DFT results

[PET-MAD-S 1.6 (machine-learned potential)] aluminum arsenide, (111) in-plane biaxial strain of +1.6%: volume = 23.5 Å³/atom [lab value: unstrained AlAs (F-43m): volume 22.67 Å³/atom (diffraction)]
[PBEsol] NbSiC2 [P-4m2]: volume = 12.1 Å³/atom
[PBEsol] A15 V3Sn: volume = 14.7 Å³/atom [lab value: volume 15.44 Å³/atom (diffraction)]
[non-SCC DFTB (tight binding)] alpha-quartz silica: volume = 12.3 Å³/atom [lab value: volume 12.56 Å³/atom (diffraction)]
[PBEsol] rock-salt LaP [Fm-3m], at 2 GPa: volume = 26.0 Å³/atom [lab value: LaP (Fm-3m) at ambient pressure: volume 27.34 Å³/atom (diffraction)]
[PBEsol] Nb2Zr2CN [P4mm]: volume = 14.8 Å³/atom
[PBEsol] IrRhAg2 [P3m1]: volume = 15.1 Å³/atom
[PBEsol] HgGaO2 [P63/mmc]: volume = 13.0 Å³/atom
[r2SCAN+D3(BJ)] MgZnO2 [R-3m], (0001) in-plane biaxial strain of +3%: volume = 9.8 Å³/atom
[LDA] SrMg2N2 [P-3m1]: volume = 13.8 Å³/atom
[MACE-MPA-0 (machine-learned potential)] L12 Ni3Ge [Pm-3m]: volume = 11.4 Å³/atom
[optB86b-vdW] copper: volume = 11.7 Å³/atom [lab value: volume 11.81 Å³/atom (diffraction)]
[r2SCAN+SOC] NbAlC [P4/nmm]: volume = 13.1 Å³/atom
[r²SCAN] titanium nitride: volume = 9.5 Å³/atom [lab value: volume 9.51 Å³/atom (diffraction)]
[MACE-MPA-0 (machine-learned potential)] RuRh [P-3m1]: volume = 14.0 Å³/atom
[r²SCAN] Cs2TeI6 [Fm-3m], at 0.5 GPa: volume = 44.9 Å³/atom
[PBE] zinc blende SiGe: volume = 21.9 Å³/atom
[MACE-MPA-0+D3(BJ) (machine-learned potential)] zinc blende ZnO: volume = 12.2 Å³/atom [lab value: ZnO (P63mc): volume 11.90 Å³/atom (293 K, diffraction)]
[PBE+D3(BJ)] otavite (cadmium carbonate): volume = 11.8 Å³/atom [lab value: volume 11.39 Å³/atom (diffraction)]
[WC] calcium cyanamide [R-3m], (0001) in-plane biaxial strain of -0.75%: volume = 14.2 Å³/atom [lab value: unstrained CaCN2 (R-3m): volume 14.54 Å³/atom (diffraction)]
[PET-OMAD-S (machine-learned potential)] zinc blende SnGe: volume = 28.5 Å³/atom
[PET-OMat-S (machine-learned potential)] antiperovskite Ni3CdN: volume = 11.4 Å³/atom [lab value: volume 11.40 Å³/atom (diffraction)]
[Tersoff (force field)] wurtzite BeO [P63mc]: volume = 7.4 Å³/atom [lab value: volume 6.90 Å³/atom (diffraction)]
[r²SCAN] PtCu [P-6m2]: volume = 13.7 Å³/atom
[LDA] Mg3PbSe4 [P-43m]: volume = 28.1 Å³/atom
[PBEsol] HfGeN2 [R3m]: volume = 13.0 Å³/atom
[Stillinger-Weber (force field)] wurtzite zinc sulfide [P63mc], (0001) in-plane biaxial strain of -0.8%: volume = 19.6 Å³/atom [lab value: unstrained ZnS (P63mc): volume 19.81 Å³/atom (diffraction)]
[PET-OMat-S (machine-learned potential)] ZrSiC2 [R3m]: volume = 13.5 Å³/atom
[MS2] cubic cesium silver bismuth chloride, at 4 GPa: volume = 28.4 Å³/atom [lab value: Cs2AgBiCl6 (Fm-3m) at ambient pressure: volume 31.43 Å³/atom (293 K, diffraction)]
[PBEsol] Mg2Si [Fm-3m], -1% biaxial strain in the (110) plane: volume = 20.8 Å³/atom [lab value: unstrained Mg2Si (Fm-3m): volume 21.34 Å³/atom (diffraction)]
[CHGNet 0.3.0 (machine-learned potential)] AuIn2 [Fm-3m], (001) in-plane biaxial strain of -3%: volume = 24.8 Å³/atom [lab value: unstrained AuIn2 (Fm-3m): volume 22.91 Å³/atom (diffraction)]
[PBE] rhodium: volume = 14.2 Å³/atom [lab value: volume 13.75 Å³/atom (diffraction)]